DFT results

1. L12 PdPt₃, (111) slab, film 9.1 angstroms in thickness: GGA-PBEsol workfunction 5.74 eV
2. yttrium niobate (YNbO₄) in P2/c, monoclinic, (001) slab, film 5.3 angstroms in thickness: GGA-PBE (remark: doubtful: it includes the strain energy of another functional's geometry) E_surf 0.79 J m-2
3. antifluorite Mg2Sn in Fm-3m, (111) surface, 11.8 Å film: GGA-PBEsol E_vac − E_CBM 3.30 eV
4. CrMo₃C₂N₂ in P6̄m2, hexagonal, (112̄0) slab, film 4.2 angstroms in thickness: LDA (remark: doubtful) workfunction 4.51 eV
5. WMoSe3Te, sheet: HSE03 (remark: doubtful) E_vac − E_CBM 3.92 eV
6. ordered Ge₀.₅Si₀.₅O₂ in C222₁, orthorhombic, (110) slab, film 15.2 angstroms in thickness: HSE06@PBE IP 9.64 eV
7. YPtSb in F-43m, (110) surface, 9.2 Å film: r²SCAN avg. NN distance r_NN 2.754 Å, distance between the top and bottom atomic planes of the slab 7.236 Å, shortest interatomic distance 2.681 Å
8. TaTi₃Si₄ in Pmmm, orthorhombic, V_Ti (q = 0) defect (site 1 of 3), 32-atom cell, chemical potentials of the pure elements: PET-OMAD-S (machine-learned potential) E_f 2.08 eV
9. PtNi₂ in I4/mmm, tetragonal, (110) slab, film 3.7 angstroms in thickness: GGA-PBEsol calculated energy gap 0.00 eV
10. AlN in F-43m, (110) surface, 7.7 Å film: GGA-PBE E_vac − E_CBM 3.01 eV [lab value: AlN (P63mc): electron affinity = 1.9 eV]
11. Ba₃Zn₃AsPTeO₁₄ in P3, trigonal: MACE-MPA-0 (machine-learned potential) volume per atom 15.4 Å3/atom
12. PrRu₃C₂ in P6/mmm, hexagonal: r²SCAN DOS near E_F (about ±0.4 eV) 0.420 states/eV per atom, spin polarisation in the vicinity of the Fermi level 36.25 %, largest local magnetic moment (spin contribution) 1.983 Bohr magnetons
13. Ca₂OsH₆ in Fm3̄m, cubic: GGA-PBEsol electron effective mass m* 0.69 m_0
14. CuPt-ordered In₀.₅Ga₀.₅As in R3m, rhombohedral, (112̄0) slab, film 8.3 angstroms in thickness: revTPSS (remark: doubtful: it includes the strain energy of another functional's geometry) E_surf 0.46 J m-2
15. CrGeTe₂ in Pnnm, orthorhombic, (100) slab, film 6.8 angstroms in thickness: LDA calculated energy gap 0.00 eV
16. B2 CoFe in Pm3̄m, cubic: EAM (force field) volume per atom 11.4 Å3/atom [lab value: volume = 11.66 Å³/atom (diffraction)]